DFT results

Formula; Space group; Case; Functional; Remark; Result; expt.
MoNi3; Pmmn; -; DFT (PBEsol); -; average DOS within approximately ±0.4 eV of the Fermi level 0.844 states/eV per atom; -
TiRuNiAl; #99; -; WC; -; average DOS within approximately ±0.4 eV of the Fermi level 0.460 states/eV per atom; -
Heusler TiCo2Sn; #225; -; DFT (LDA); -; "average DOS within approximately ±0.4 eV of the Fermi level 0.732 states/eV per atom; spin polarization near the Fermi level -2.79 %; max. atomic spin moment m_s 0.834 μ_B"; ordered moment = 1.03 μB (for Co, Moment per Co)
TiSeS; P-3m1; 2 + 2 superlattice; r²SCAN+D3(BJ); doubtful; average DOS within approximately ±0.4 eV of the Fermi level 0.206 states/eV per atom; -
RhPt; #123; 1/1 superlattice; TPSS; -; "average DOS within approximately ±0.4 eV of the Fermi level 1.607 states/eV per atom; direction-averaged Drude plasma frequency 8.952 eV; free-carrier plasma energy in the ab plane 8.845 eV; c-axis Drude plasma frequency 9.163 eV; direction-averaged ρλ 3.313 10⁻¹⁶ Ω m²; product of resistivity and electron mean free path in the ab plane 3.370 10⁻¹⁶ Ω m²"; -
TiGaAl2Sb2As2; #25; 4/4 superlattice; rVV10; doubtful; "average DOS within approximately ±0.4 eV of the Fermi level 0.432 states/eV per atom; spin polarization near the Fermi level 74.30 %"; -
Nb2S2TeSe; #160; 1/1 superlattice; DFT (PBE); -; average DOS within approximately ±0.4 eV of the Fermi level 0.749 states/eV per atom; -
Zr2TaTiSi4; #6; 2/2 superlattice; vdW-DF-cx; -; average DOS within approximately ±0.4 eV of the Fermi level 0.406 states/eV per atom; -
Y2In; #194; -; DFT (PBE); doubtful; average DOS within approximately ±0.4 eV of the Fermi level 1.089 states/eV per atom; -
PdRuCo8; #13; 2/2 superlattice; optB86b-vdW; -; "average DOS within approximately ±0.4 eV of the Fermi level 1.389 states/eV per atom; spin polarization near the Fermi level -29.35 %; max. atomic spin moment m_s 1.597 μ_B"; -
Ti3AlC; Pm-3m; -; DFT (PBE); -; average DOS within approximately ±0.4 eV of the Fermi level 0.649 states/eV per atom; -
hcp aluminum; #194; -; DFT (PBE); -; average DOS within approximately ±0.4 eV of the Fermi level 0.425 states/eV per atom; -
HfTiTaNbN4; #10; 1/1 superlattice; DFT (PBEsol); -; average DOS within approximately ±0.4 eV of the Fermi level 0.391 states/eV per atom; -
FeB-type HfSi; Pnma; -; rev-vdW-DF2; -; average DOS within approximately ±0.4 eV of the Fermi level 0.279 states/eV per atom; -
HfZrTaNbS8; #6; 2/2 superlattice; r²SCAN+rVV10; -; average DOS within approximately ±0.4 eV of the Fermi level 0.355 states/eV per atom; -
ZrSnS2TeSe; #156; 1/1 superlattice; DFT (PBEsol); -; average DOS within approximately ±0.4 eV of the Fermi level 0.298 states/eV per atom; -